Calculated properties

Task: estimate the DFT-HSE06 result for rhombohedral Ge2STe (R3m) (pressurized to 6 GPa).
Answer: calculated smallest valence-to-conduction band gap at the same k-point 0.390 eV

Q: What does DFT-r2SCAN give for orthorhombic Pb3S2Se (Cmcm)?
A: The calculated smallest valence-to-conduction band gap at the same k-point is 0.664 eV.

Q: What does HISS give for rhombohedral SbSc3Se2Te4 (R3m)?
A: The calculated smallest valence-to-conduction band gap at the same k-point is 1.429 eV.

Q: What does HSE12+SOC give for monoclinic LuS4Ta (C2/c) ([001] axis strained uniaxially by +0.5%)?
A: The calculated smallest valence-to-conduction band gap at the same k-point is 1.692 eV, the strain energy per atom is 0.224 meV/atom and the uniaxial stress (tension positive) is 0.684 GPa.

As measured, unstrained Bi2Te2S (R-3m) has a band gap of 0.22 eV (polycrystal, from the Seebeck coefficient against temperature).
Q: What does rev-vdW-DF2 give for tetradymite (Bi2Te2S) (R-3m) (+2.4% shear strain between [11-20] and [0001])?
A: The calculated smallest valence-to-conduction band gap at the same k-point is 0.250 eV.

As measured, unstrained MoS4W (alloy, P63/mmc) has a smallest direct gap of 1.92 eV (80 K, reflectance).
Q: What does revPBE0 give for hexagonal MoS4W (P-6m2) (-3% axial strain along [11-20] at fixed cross-section)?
A: The calculated smallest valence-to-conduction band gap at the same k-point is 2.913 eV.

Task: estimate the r2SCAN+D3(BJ)-ATM result for monoclinic Ca2MgN2 (C2/m) (-1% equibiaxial strain in (001)).
Answer: calculated smallest valence-to-conduction band gap at the same k-point 0.612 eV

Task: estimate the HSE06+D3 result for TeS2 (R-3m) (+3.6% uniaxial strain along [11-20]).
Answer: calculated smallest valence-to-conduction band gap at the same k-point 0.983 eV, strain energy per atom 8.887 meV/atom and uniaxial stress (tension positive) 3.069 GPa

Q: What does GW (G₀W₀@r2SCAN) give for rhombohedral CdMg3Se4 (R-3m)?
A: The calculated smallest valence-to-conduction band gap at the same k-point is 2.618 eV.

Task: estimate the B3LYP+SOC result for HgMg3Se3Te (P3m1) (+2.4% biaxial strain in the (11-20) plane).
Answer: calculated smallest valence-to-conduction band gap at the same k-point 1.026 eV, strain energy per atom 7.318 meV/atom and mean in-plane normal stress in the tension-positive convention 1.653 GPa

Task: estimate the r2SCANh+SOC result for HfZrGe2O8 (Cm) (at 15 GPa).
Answer: calculated smallest valence-to-conduction band gap at the same k-point 5.790 eV

Q: What does N12-SX give for rhombohedral O6SeTe (R-3) ([0001] axis strained uniaxially by -1.2%)?
A: The calculated smallest valence-to-conduction band gap at the same k-point is 2.805 eV.

Q: What does optB86b-vdW give for Ca4MgSe5 (R-3m)?
A: The calculated smallest valence-to-conduction band gap at the same k-point is 2.821 eV.

Experimentally, unstrained GeSe (orthorhombic layered, Pnma) has a smallest direct gap of 1.21 eV (300 K, photoreflectance).
Q: What does sX-LDA give for alpha-GeSe (Pnma) ([010] axis strained uniaxially by -1%)?
A: The calculated smallest valence-to-conduction band gap at the same k-point is 1.066 eV.

Task: estimate the SCAN0 result for Ba2AuAs (R3m).
Answer: calculated smallest valence-to-conduction band gap at the same k-point 1.871 eV

Q: What does DD-RSH-CAM give for trigonal CaMn2O8 (P-3m1)?
A: The calculated smallest valence-to-conduction band gap at the same k-point is 4.716 eV.

Q: What does DFT-HSE06 give for trigonal BaBr6Ca2 (P-31m) ([0001] axis strained uniaxially by +2.4%)?
A: The calculated smallest valence-to-conduction band gap at the same k-point is 5.955 eV, the strain energy per atom is 0.858 meV/atom and the uniaxial stress (tension positive) is 0.310 GPa.

In experiments on MgMoO4 (C2/m), the optical gap is 4.97 eV (the energy at which the edge's Urbach tails converge, from 100 to 500 K, by optical absorption, on a single crystal).
Task: estimate the HISS result for wolframite-type MgMoO4.
Answer: calculated smallest valence-to-conduction band gap at the same k-point 4.653 eV

In the lab, La2Se3 (I-43d) shows a band gap of 2.3 eV.
Q: What does DFT (LDA) give for monoclinic La2Se3 (P21/m)?
A: The calculated smallest valence-to-conduction band gap at the same k-point is 1.287 eV.

Task: estimate the MN12-SX result for triclinic GaPS2Se2 (P1).
Answer: calculated smallest valence-to-conduction band gap at the same k-point 3.433 eV

Task: estimate the DFT-HSE06 result for triclinic AlCu2GaOSe3 (P1).
Answer: calculated smallest valence-to-conduction band gap at the same k-point 1.360 eV

Q: What does DFT-HSE06 give for monoclinic GaNbO4 (C2/m) (+4.5% equibiaxial strain in (010))?
A: The calculated smallest valence-to-conduction band gap at the same k-point is 5.653 eV, the strain energy per atom is 39.36 meV/atom and the mean in-plane normal stress in the tension-positive convention is 9.624 GPa.

Task: estimate the vdW-DF3-opt2 result for rhombohedral AsB5P2Sb2 (R3m).
Answer: calculated smallest valence-to-conduction band gap at the same k-point 1.221 eV

Task: estimate the HISS result for Al4N3P (Pm).
Answer: calculated smallest valence-to-conduction band gap at the same k-point 2.091 eV, harmonic mean of the directional hole effective masses 0.381 mₑ, G_VRH 98.07 GPa, Hill Young's modulus E_H 246.8 GPa, ν (Hill average) 0.258 and H_V (empirical estimate) 14.81 GPa

Q: What does DFT-r2SCAN give for K2CdSnS4 (I-42m) (+1.5% biaxial strain in the (110) plane)?
A: The calculated smallest valence-to-conduction band gap at the same k-point is 2.615 eV.

Task: estimate the HSE06+D3(BJ) result for tetragonal Bi3O2S3 (I4/mmm) (+3% axial strain along [100] at fixed cross-section).
Answer: calculated smallest valence-to-conduction band gap at the same k-point 0.661 eV, strain energy per atom 8.656 meV/atom and uniaxial stress (tension positive) 4.534 GPa

Task: estimate the DFT-HSE06 result for monoclinic CdHgMg2Te6Zn2 (P2).
Answer: calculated smallest valence-to-conduction band gap at the same k-point 1.277 eV

Task: estimate the PBEsol0 result for rhombohedral AlAs4In4P (R3m) (-3% axial strain along [11-20] at fixed cross-section).
Answer: calculated smallest valence-to-conduction band gap at the same k-point 1.590 eV, strain energy per atom 9.173 meV/atom and uniaxial stress (tension positive) -3.865 GPa

Task: estimate the M06-SX result for rhombohedral Bi2SSe2 (R-3m).
Answer: calculated smallest valence-to-conduction band gap at the same k-point 1.038 eV

Q: What does PBEsol+D3 give for tetragonal CO2 (P42/mnm) (pressurized to 2 GPa)?
A: The calculated smallest valence-to-conduction band gap at the same k-point is 7.229 eV.

In experiments on unstrained SrO (NaCl structure, Fm-3m), the smallest direct gap is 5.79 eV (2 K, at X).
Task: estimate the WC result for rock-salt SrO (Fm-3m) (+1.2% shear strain between [001] and [110]).
Answer: calculated smallest valence-to-conduction band gap at the same k-point 3.245 eV

As measured, WO3 (P21/c) at ambient pressure has a smallest direct gap of 3.5 eV (direct optical gap, photoelectrochemical).
Task: estimate the DFT-HSE06 result for monoclinic WO3 (P21/c) (at 5 GPa).
Answer: calculated smallest valence-to-conduction band gap at the same k-point 3.302 eV